DFT results

cubic Co7Ag (space group Fm-3m, #225), on the lattice of Co7Cu by r2SCAN+rVV10 → DOS near EF (about ±0.2 eV) 0.946 states/eV per atom, spin polarization near the Fermi level -74.11 %, maximum local spin moment 1.897 Bohr magnetons
NaZr2AsTe2 (space group R-3m) by MACE-MPA-0 (machine-learned potential) (remark: without LO-TO splitting) → highest-frequency Γ mode without LO–TO splitting 233 cm-1
tetragonal Pd3Al (space group I4/mcm, #140) by EAM (force field) (remark: doubtful) → V/N 15.2 Å³/atom
rhombohedral In2Ga3P3Bi2 (space group R3m, #160), on the lattice of In2Ga3As3Bi2 by PET-MAD-S 1.6 (machine-learned potential) (remark: without LO-TO splitting) → highest-frequency Γ mode without LO–TO splitting 342 cm-1
triclinic Ni3V2O8 (space group P-1, #2) by r2SCAN+rVV10 → maximum local spin moment 1.648 Bohr magnetons [measured: Ni3V2O8 (Cmce): ordered moment = 2.28 μB (single crystal, for Ni, 0.1 K, single-crystal neutron diffraction)]
orthorhombic ordered CsPbCl2.5Br0.5 (space group Amm2, #38) by BEEF-vdW → average electron effective mass 0.35 m0
monoclinic Ba2SrCu6Ga3 (space group C2/m, #12) by r²SCAN → volumetric mass density 6.019 g/cc, average nearest-neighbor distance 2.634 angstrom, lattice parameter a 7.424 angstrom, lattice parameter b 12.85 angstrom, c 6.038 angstrom, β (conventional cell) 114.2 °
monoclinic SrSnSb2O8 (space group C2/m, #12) by r²SCAN → formation enthalpy -1.76 eV atom⁻¹
tetragonal BiScO2S (space group P4mm, #99) by SevenNet-l3i5 (machine-learned potential) → min. optical phonon freq. at Γ (imag. as negative) 59.05 cm-1
monoclinic MgAs4 (space group P21/c, #14) by BEEF-vdW (remark: doubtful: the gap is so narrow that the bands may be inverted) → orientationally averaged effective hole mass (harmonic average) 0.293 m0
Re4S4TeSe3 (space group R3m) by GGA-PBEsol → incompressibility 92 GPa
monoclinic SnSi5 (space group P2/m, #10), on the lattice of GeSi5 by r²SCAN → average nearest-neighbor distance 2.333 angstrom, avg. NN distance at the Sn site (4 neighbors) 2.536 angstrom